Simulation summary

CuPd6Sb2 (space group P-62m)
functional: LDA
remark: doubtful
density of states within about 0.2 eV of the Fermi level: 0.530 states/eV per atom

PtPdSn4 (space group P4/mmm)
functional: LDA
density of states within about 0.2 eV of the Fermi level: 0.372 states/eV per atom

CrAl (space group I41/amd)
functional: PBEsol
density of states within about 0.2 eV of the Fermi level: 1.288 states/eV per atom
spin polarisation near the Fermi level: 56.62 %
largest spin moment on one atom: 1.077 μB

RhCuAl₂ intermetallic (space group P4/mmm, #123)
functional: HSE06
density of states within about 0.2 eV of the Fermi level: 0.212 states/eV per atom
mean Fermi velocity: 9.730 10⁵ m/s

magnesium lanthanum arsenide Mg₂LaAs₂ (space group P-3m1, #164), (0001) biaxial strain, ε = +4.5%
functional: revTPSS
density of states within about 0.2 eV of the Fermi level: 0.434 states/eV per atom

Ge₃Nb₂Si₃Ta (space group C2, #5)
functional: r2SCAN+SOC
density of states within about 0.2 eV of the Fermi level: 0.364 states/eV per atom

Co₄Fe₃Ni intermetallic (space group P-4m2, #115), at 3 gigapascals
functional: PBEsol
density of states within about 0.2 eV of the Fermi level: 1.068 states/eV per atom
spin polarisation near the Fermi level: -51.60 %
largest spin moment on one atom: 2.479 μB
orbital moment of the most magnetic element: 0.052 μB

uranium disilicide (space group P6/mmm, #191)
functional: r2SCAN
remark: doubtful: the cell's symmetry or starting geometry may have kept it from a lower structure
density of states within about 0.2 eV of the Fermi level: 0.870 states/eV per atom
mean Fermi velocity: 3.626 10⁵ m/s

Pt₂CuAl₄ intermetallic (space group R-3m, #166)
functional: SCAN
density of states within about 0.2 eV of the Fermi level: 0.299 states/eV per atom

palladium titanium nickel germanide PdTiNi₂Ge₂ (space group P-6m2, #187)
functional: HSE06
density of states within about 0.2 eV of the Fermi level: 0.436 states/eV per atom

thallium mercury bromide TlHgBr₃ (space group Pm-3m, #221)
functional: optB86b-vdW
density of states within about 0.2 eV of the Fermi level: 0.168 states/eV per atom

CdZn4Se5 (space group I4/mmm)
functional: LDA
density of states within about 0.2 eV of the Fermi level: 0.323 states/eV per atom

diiron boride (space group I4/mcm, #140)
functional: PBEsol+SOC
density of states within about 0.2 eV of the Fermi level: 0.840 states/eV per atom
largest spin moment on one atom: 1.682 μB
largest orbital moment on one atom, in size: 0.039 μB
experiment: ordered moment 1.9 μB (tetragonal CuAl2-type, for Fe)

ordered Ta₀.₅Nb₀.₅Ir₃ (space group P-6m2, #187)
functional: r2SCAN
density of states within about 0.2 eV of the Fermi level: 0.323 states/eV per atom

CsCl-type AlIr
functional: PBEsol
density of states within about 0.2 eV of the Fermi level: 0.321 states/eV per atom

CuP₂Si (space group I-42d, #122)
functional: PBEsol
density of states within about 0.2 eV of the Fermi level: 0.532 states/eV per atom